Q: What does HSE06@PBE give for rock-salt barium telluride (at 3 gigapascals)?
A: The calculated VBM–CBM gap is 1.95 eV.

Task: estimate the DFT-PBEsol result for zinc-blende GaP [F-43m].
Answer: calculated VBM–CBM gap 1.45 eV
Experiment gives it a band gap of 2.26 eV (cubic, 300 K).

Q: What does GW (G₀W₀@PBE) give for w-boron nitride (at 8 gigapascals)?
A: The calculated VBM–CBM gap is 6.69 eV.
As measured, BN (h-BN, P63/mmc) at ambient pressure has a band gap of 6.1 eV.

Task: estimate the DFT-PBEsol result for NaTiS$_{2}$ (sodium titanium disulfide) [R$\bar{3}$m, rhombohedral].
Answer: calculated VBM–CBM gap 0.00 eV

Q: What does HSE06@PBE give for GaBP$_{2}$ [P3m1, trigonal] (+3% biaxial (0001) strain at constant perpendicular cell length)?
A: The calculated VBM–CBM gap is 1.29 eV.

Q: What does PBE+D3 give for antifluorite lithium telluride (+2.4% [111] uniaxial strain) (remark: doubtful)?
A: The calculated VBM–CBM gap is 1.87 eV.

Q: What does GW (G₀W₀@PBE) give for rock-salt potassium iodide?
A: The calculated VBM–CBM gap is 6.29 eV.
Measurements on it find a band gap of 6.2 eV (rocksalt).

Task: estimate the PBE0 result for LiC [Immm, orthorhombic] ((001) plane strained biaxially by +1.6%).
Answer: calculated VBM–CBM gap 5.43 eV

Q: What does DFT (r2SCAN) give for Cu$_{2}$LiSi [Fm$\bar{3}$m, cubic]?
A: The calculated VBM–CBM gap is 0.00 eV.

Task: estimate the DFT-PBE result for SnAuAg [I4/mmm, tetragonal].
Answer: calculated VBM–CBM gap 0.00 eV

Task: estimate the GW (G₀W₀@PBE) result for Al$_{2}$NP [Pmc2$_{1}$, orthorhombic].
Answer: calculated VBM–CBM gap 1.57 eV

Q: What does DFT (r2SCAN) give for alpha-hafnium (+1.5% shear deformation between [0001] and [11$\bar{2}$0])?
A: The calculated VBM–CBM gap is 0.00 eV.
As measured, unstrained Hf (hcp, P63/mmc) has a band gap of 0 eV (a metal, no gap).